{"formula": "cubic RhAsSe", "sg": "P213", "xc": "r2SCAN meta-GGA", "calculated band gap [eV]": 1.08}
{"formula": "tetragonal intermetallic LaPt2Cd2", "sg": "I4/mmm", "xc": "HSE06 hybrid DFT", "calculated band gap [eV]": 0.00}
{"formula": "trigonal potassium aluminate (KAlO2)", "sg": "P-3m1", "xc": "DD-r2SCANH", "calculated band gap [eV]": 8.01}
{"formula": "cubic calcium indium oxide (Ca3InO)", "sg": "Pm-3m", "xc": "optB88-vdW", "calculated band gap [eV]": 0.00}
{"formula": "tetragonal magnesium copper gallium selenide (Mg2CuGaSe4)", "sg": "I-42m", "case": "[110] axis strained uniaxially by +0.8%", "xc": "DFT (PBEsol)", "calculated band gap [eV]": 0.92}
{"formula": "GaAl2P3", "sg": "P3m1", "case": "-2.4% uniaxial strain along [0001]", "xc": "DFT (PBEsol)", "calculated band gap [eV]": 1.23}
{"formula": "triclinic GaBr2I", "sg": "P-1", "case": "pressure: 8 GPa", "xc": "r2SCAN+rVV10", "calculated band gap [eV]": 2.38}
{"formula": "orthorhombic BaSrBiInS5", "sg": "Cmc21", "xc": "r2SCAN meta-GGA", "calculated band gap [eV]": 1.94}
{"formula": "cubic molybdenum silicide (MoSi)", "sg": "Pm-3m", "xc": "HSE06 hybrid DFT", "calculated band gap [eV]": 0.00}
{"formula": "tetragonal calcium lanthanum aluminum nitride (Ca2LaAlN)", "sg": "P4/mmm", "xc": "MS0", "calculated band gap [eV]": 0.00}
{"formula": "LiBeSb", "sg": "P63mc", "xc": "HSE06 hybrid DFT", "calculated band gap [eV]": 1.34}
{"formula": "CoPdNi2In", "sg": "P3m1", "xc": "PBEsol+DMFT", "calculated band gap [eV]": 0.00}
{"formula": "monoclinic Sc6Sn2SiTe3", "sg": "C2/m", "case": "pressure: 1.5 GPa", "xc": "HSEsol+SOC", "calculated band gap [eV]": 0.00}
{"formula": "cubic intermetallic ScPtNiSn", "sg": "F-43m", "xc": "HSE06 hybrid DFT", "calculated band gap [eV]": 0.00}
{"formula": "CuInSn", "sg": "P42/mmc", "xc": "LAK", "calculated band gap [eV]": 0.00}
{"formula": "orthorhombic ordered HgS0.5Te0.5", "sg": "Pmn21", "case": "pressure: 1.5 GPa", "xc": "HSE06 hybrid DFT", "calculated band gap [eV]": 0.00}
{"formula": "orthorhombic intermetallic Ca3In2Al", "sg": "Cmmm", "xc": "r2SCAN+rVV10", "calculated band gap [eV]": 0.00}
{"formula": "rhombohedral Ba3Be3AsP2H3", "sg": "R3", "xc": "r2SCAN meta-GGA", "calculated band gap [eV]": 1.75}
{"formula": "double perovskite Ba2ScNbO6", "xc": "HSE06 hybrid DFT", "calculated band gap [eV]": 4.23}
{"formula": "ScCuS2", "sg": "R3m", "xc": "HSE06 hybrid DFT", "calculated band gap [eV]": 1.63, "experiment": "ScCuS2 (P3m1): band gap 1.8 eV (optical absorption)"}
{"formula": "tetragonal intermetallic WMo2Co2", "sg": "I4mm", "xc": "PBEsol+DMFT", "calculated band gap [eV]": 0.00}
{"formula": "GaPbIO6", "sg": "P312", "case": "+1% biaxial strain in the (0001) plane, other dimensions held", "xc": "HSE06 hybrid DFT", "calculated band gap [eV]": 3.00}
{"formula": "tetragonal Ga2GeS", "sg": "I-42d", "xc": "mBJ", "calculated band gap [eV]": 1.55}
{"formula": "BeTa", "sg": "Cmcm", "case": "on the lattice of BeZr", "xc": "HSE06 hybrid DFT", "calculated band gap [eV]": 0.00}